Computed values

According to DFT-r2SCAN, LiSbOTe (space group R3m, #160) has a conduction-band effective mass of 0.30 m_e.

According to DFT-r2SCAN, ordered In0.75Al0.25N (space group Pm, #6) has a direction-averaged hole mass m_h (harmonic mean) of 0.283 m_e.

According to DFT-PBE, Cd4Te3Se (space group P-43m) (+3.6% shear strain between [001] and [110]) has a calculated band gap of 0.53 eV.

At the DFT-PBEsol level, ordered Na0.75Li0.25S (space group P3m1, #156) (+2% (0001) biaxial strain) shows an atomic volume of 21.0 Å³ per atom.

At the DFT-r2SCAN level, Ag2CoSiO4 (space group Pc, #7) shows a calculated k-mesh bandgap (can be wider than the actual bandgap, values under 0.1 eV given as 0) of 0.00 eV.

According to DFT-PBE, PbHfMoO6 (space group F-43m, #216) (in the unit cell of BaHfMoO6) has a mean distance to the closest neighbouring atom of 2.057 angstrom and an average Pb-site bond length (12 nearest neighbors) of 2.853 angstrom.

At the LAK level, In3Al2PSb4 (space group R3m, #160) (remark: doubtful: the gap is so narrow that the bands may be crossed or inverted) shows a calculated E_g^dir of 0.058 eV.

At the DFT-r2SCAN level, C-type La2O3 shows a conduction-band effective mass of 0.69 m_e.

According to PET-OMat-S+D3(BJ) (machine-learned potential), In3Al3P4As2 (space group Cm, #8) has a G_VRH of 35.28 GPa, a polycrystalline Young's modulus (Hill) of 90.81 GPa, a ν_VRH of 0.287, a calculated Vickers hardness (empirical relation) of 5.327 GPa, a longitudinal sound velocity v_l (polycrystalline) of 5.366 km s⁻¹ and a polycrystalline shear wave velocity of 2.933 km s⁻¹.

At the DFT-r2SCAN level, MgW (space group Cmmm) shows a near-Fermi-level density of states (DOS, window half-width ≈ 0.2 eV) of 0.497 states/eV per atom.

According to SevenNet-0 (machine-learned potential), ordered AlP0.5Sb0.5 (space group P-4m2, #115) has an atomic volume of 24.8 Å³ per atom.

At the PBE+D3 level, SnSi5C6 (space group P3m1, #156) (+2.4% biaxial strain in (0001), no Poisson relaxation) shows a calculated band gap of 1.12 eV.

At the DFT-r2SCAN level, alpha-Co (remark: doubtful) shows an average Fermi velocity of 3.623 10⁵ m/s.

According to DFT (LDA), NbRuSb (space group F-43m, #216) (in the unit cell of NbCoSb) has a softest optical mode frequency at q = 0 (negative if unstable) of 242.2 1/cm.

At the DFT-PBE level, cubic perovskite CaRuO3 shows an atomic volume of 12.0 Å³ per atom. As measured, CaRuO3 (Pnma) has a volume of 11.29 Å³/atom (diffraction).

According to DFT-r2SCAN, Ag2SeBr6 (space group Fm-3m, #225) has a direction-averaged hole mass m_h (harmonic mean) of 0.998 m_e.